r²SCAN gives As6Hf2Mo in C222, #21 (lattice fixed to that of Nb2MoAs6) a DOS within ~0.2 eV of EF of 0.617 states/eV per atom.
HSE06 gives FeIr2Zn in R-3m, #166 (up-up-down-down spin configuration) a calculated band-gap energy of 0.0 eV.
MS0 predicts that In3O in P6322, #182 has a V/N of 21 Å3/atom.
r²SCAN predicts that MAX-phase CGaTa2 (4 GPa) has a DOS within ~0.2 eV of EF of 0.344 states/eV per atom.
AM05 gives K2YBiS4 in P2/m a Debye temperature from elastic constants of 284.9 K.
PBEsol gives hexagonal close-packed Lu (uniaxial ε_[11-20] = +1.5%, ε⊥ = 0) (remark: without LO-TO splitting) a top zone-centre optical mode of 126 1/cm.
r²SCAN gives Ba2IrPtSe6 in Fm-3m, #225 a calculated band-gap energy of 0.0 eV.
optPBE-vdW predicts that Ge4Ir3 in R-3m, #166 has a V/N of 17 Å3/atom.
HSE06 gives InNi2Al in P4/mmm (remark: without LO-TO splitting) a top zone-centre optical mode of 306 1/cm.
PET-MAD-S 1.6 (machine-learned potential) predicts that Al3Ni3Ru2Si2 in Amm2, #38 (+1% biaxial strain parallel to (001)) has a V/N of 12 Å3/atom.
PET-OMat-S (machine-learned potential) predicts that FeIrLaSi2 in C2, #5 has a G_Hill of 85.29 GPa, a Hill-averaged Young's modulus of 208.7 GPa, a highest phonon frequency at q = 0 for the cell used in the calculation of 400.6 1/cm, an energy relative to the ordered I-4m2 structure of -2.280 meV per atom, a Voigt-Reuss-Hill Poisson ratio ν_VRH of 0.224 and a vL (polycrystal) of 5.274 km s⁻¹.
r²SCAN predicts that GaIn2N6Sc3 in Pm, #6 has a me* of 0.28 mₑ.
PET-OMat-S (machine-learned potential) predicts that Na2HfCl4Br2 in C2/m (remark: without LO-TO splitting) has a top zone-centre optical mode of 312 1/cm.
r2SCAN+rVV10 gives Bi7SbSe12 in Pm, #6 (remark: doubtful: it includes the strain energy of another functional's geometry) a heat of formation of -0.4 eV atom⁻¹.
GW (G0W0@r2SCAN) gives 4H-SiC in P63mc (+3% shear strain between [1-100] and [11-20]) a calculated minimum vertical band gap of 4.415 eV. Measurements on unstrained SiC (3C, F-43m) find a smallest direct gap of 6.0 eV (298 K).
LAK gives Al3NiPt2 in I-42d, #122 a DOS within ~0.4 eV of EF of 0.544 states/eV per atom and an energy relative to the ordered P-4m2 structure of 8.273 meV per atom.
GLLB-SC gives O6SnTa2 in C2/c, #15 a calculated band-gap energy of 3.3 eV.
PET-OMAD-S (machine-learned potential) predicts that Mo4Ta2Ti in C2/m, #12 has a lowest optical phonon frequency at Γ (imaginary shown as negative) of 109.2 1/cm.
r²SCAN gives Ag4MgTi in Cmmm, #65 (+1.5% strain applied along the [100] axis) a V/N of 17 Å3/atom.
HSE06 predicts that ordered Ge1.5Si1.5C in Pmm2, #25 (-1.2% strain applied along the [001] axis) has a calculated band-gap energy of 0.5 eV.
AM05 gives O3Y2Zr in P-3m1, #164 (remark: doubtful: it includes the strain energy of another functional's geometry) a heat of formation of -2.8 eV atom⁻¹.
rev-vdW-DF2 gives AlFe in Pnma, #62 a magnetic moment of 0.9 μB/atom.
rigid-ion Morse (force field) gives reidite (ZrSiO4) in I41/a (at 4 GPa) a V/N of 10 Å3/atom. As measured, ZrSiO4 (I41/a) at ambient pressure has a volume of 10.09 Å³/atom (diffraction).
MACE-MPA-0 (machine-learned potential) gives CHfInNb in P-3m1, #164 an incompressibility of 153 GPa.
PBEsol gives Fe6GePt in P4/mmm, #123 a heat of formation of -0.1 eV atom⁻¹.
PBEsol gives Ba2Br2FH in P-4m2, #115 a Debye temperature from elastic constants of 217.8 K.
HSE06 gives Ga2MgN4Sn in Fmm2, #42 a calculated band-gap energy of 2.5 eV.
MACE-MPA-0 (machine-learned potential) gives AgZr2 in I4/mmm, #139 a heat of formation of -0.1 eV atom⁻¹.
r²SCAN predicts that CdHg3S2Te3Zn in Pm, #6 (+0.5% biaxial strain parallel to (001)) has an energy difference ΔE with respect to the unstrained lattice of 0.319 meV per atom and a mean in-plane stress σ∥ (positive = tensile) of 0.397 GPa.
r²SCAN predicts that OsRh8Ru in P2/m, #10 has a minimum distance from Os to its nearest neighbors of 2.661 angstrom and a maximum distance from Os to its first-shell neighbors of 2.685 angstrom.
MACE-MPA-0 (machine-learned potential) predicts that EuNi4Sb2 in R-3m, #166 has a V/N of 18 Å3/atom.
r²SCAN gives AlNi3Si2 in P4/mmm, #123 (2.5 GPa) a DOS within ~0.2 eV of EF of 0.230 states/eV per atom.